Task: estimate the DFT-HSE06 result for MgCuP [#194].
Answer: incompressibility 88 GPa

Task: estimate the DFT-HSE06 result for Mn substituting for Si in akimotoite (MgSiO3) [R-3] (1 in 8).
Answer: calculated widest gap in the density of states around EF 4.730 eV, calculated E_gap (HOMO-LUMO) 4.730 eV, net μ_spin per cell 3 μ_B and largest single-site spin moment (m_max) 2.731 μ_B
Experiment gives undoped MgSiO3 (enstatite, Pbca) a band gap of 8.8 eV (300 K, normal-incidence specular reflectance).

Q: What does rev-vdW-DF2 give for Cs₂PdCl₄ [#123]?
A: The calculated widest gap in the density of states around EF is 1.698 eV and the calculated E_gap (HOMO-LUMO) is 1.698 eV.

Q: What does BLYP give for the neutral niobium self-interstitial (Nbᵢ) in SrNbIr₂Al [#119] (25-site supercell)?
A: The DOS within ~0.4 eV of EF is 0.699 states/eV per atom.

Task: estimate the DFT-PBEsol result for ruthenium-site iron (Fe_Ru) (site 4 of 4) in Ru₇Ir₃ [#187] (x_Fe = 4.76%).
Answer: DOS within ~0.4 eV of EF 0.887 states/eV per atom, DOS spin polarization near EF 1.53 % and largest single-site spin moment (m_max) 1.637 μ_B

Q: What does DFT (LDA) give for the (101) surface of RbSrCl2Br [P4/mbm] (7.0 Å film) (remark: doubtful: it includes the strain energy of another functional's geometry)?
A: The surface energy σ is 0.27 J/m2.

Q: What does DFT-HSE06 give for a neutral scandium-on-platinum antisite defect (Sc_Pt) (5-fold site) in La₂ScPt₃Si₄ [#115] (30-atom simulation cell, with respect to the elemental phases) (remark: doubtful: it includes the strain energy of another functional's geometry)?
A: The defect formation enthalpy ΔHf is 2.98 eV.

Q: What does DFT-HSE06 give for In substituting for Sn (site 2 of 3) in Pd5Sn7 [I4mm] (1 in 21)?
A: The DOS within ~0.4 eV of EF is 0.282 states/eV per atom.

Task: estimate the HSEsol result for SrNiSi [#198].
Answer: DOS within ~0.4 eV of EF 0.211 states/eV per atom

Q: What does r²SCAN+rVV10 give for AgBO2 [C2/c]?
A: The average electron effective mass is 0.66 m_e.

Task: estimate the DFT-r2SCAN result for the SrScIn (100) surface [#129] (t_film = 12.3 Å).
Answer: ionisation energy 3.32 eV

Q: What does DFT-r2SCAN give for a neutral niobium-on-iron antisite defect (Nb_Fe) (site 1 of 4) in Y₃NbFe₈ [#8] (36-site supercell)?
A: The DOS within ~0.4 eV of EF is 0.642 states/eV per atom, the DOS spin polarization near EF is -21.98 %, the net μ_spin per cell is 40.63 μ_B and the largest single-site spin moment (m_max) is 2.589 μ_B.

Task: estimate the SevenNet-l3i5 (machine-learned potential) result for Sn substituting for Se (site 1 of 4) in TaSe2 [P-6m2] (1 in 32) (remark: doubtful: it includes the strain energy of another functional's geometry).
Answer: substitution energy E_sub 2.71 eV

Q: What does DFT-r2SCAN give for the La₃Y₂ (0001) surface [#166] (t_film = 14.6 Å)?
A: The DOS within ~0.2 eV of EF is 1.229 states/eV per atom.

Task: estimate the DFT-r2SCAN result for aluminum-site iron (Fe_Al) in beta-Al₂TiO₅ (on 1 of 12 sublattice sites).
Answer: lattice parameter a 3.603 Å, lattice parameter b 9.391 Å, c-axis lattice parameter 9.698 Å, mean distance between the dopant and its 6 nearest neighbours 2.008 Å and relative change in volume per atom 1.064 %

Q: What does LAK give for a neutral H vacancy (site 1 of 3) in KH3O2 [P21/c] (24-atom cell, from the pure elements) (remark: doubtful: it includes the strain energy of another functional's geometry)?
A: The defect formation enthalpy ΔHf is 2.92 eV.

Q: What does r²SCAN+rVV10 give for a 2D sheet of 2H-WS₂ [#194] (1L)?
A: The ionisation energy is 5.92 eV.
As measured, WS2 (R3m) has an ionisation energy of 5.74 eV (film, 1 layer).

Task: estimate the DFT-PBEsol result for LaIrGeN [#129] (remark: without LO-TO splitting).
Answer: highest phonon wavenumber at q = 0 (without LO–TO splitting) 665 cm⁻¹

Task: estimate the HISS result for the InAlPSb (112̄0) surface [#156] (t_film = 8.5 Å).
Answer: electron affinity 3.63 eV

Task: estimate the r²SCAN+D3(BJ) result for ZrSnSe4 [P21/m].
Answer: orientationally averaged effective hole mass (harmonic average) 0.464 m_e

Task: estimate the DFT-PBEsol result for a film, in (100) orientation, of SrPtAuSn₂ (slab thickness of about 9 Å, indexed in the ordered cell, Sn atoms nearest the surface replaced with In).
Answer: vacuum work function 3.85 eV

Task: estimate the N12 result for ZrTi3Nb2Sb2 [I4mm].
Answer: calculated band gap Eg 0.00 eV

Q: What does DFT-HSE06 give for the CoGeTe (001) surface [#61] (t_film = 11.0 Å)?
A: The surface energy σ is 0.82 J/m2.

Task: estimate the DFT-PBEsol result for HfZr₃Ir₄Ni₄ [#8].
Answer: DOS within ~0.4 eV of EF 0.751 states/eV per atom and mixing energy relative to HfIrNi and ZrIrNi in the Cmcm structure 0.227 meV atom⁻¹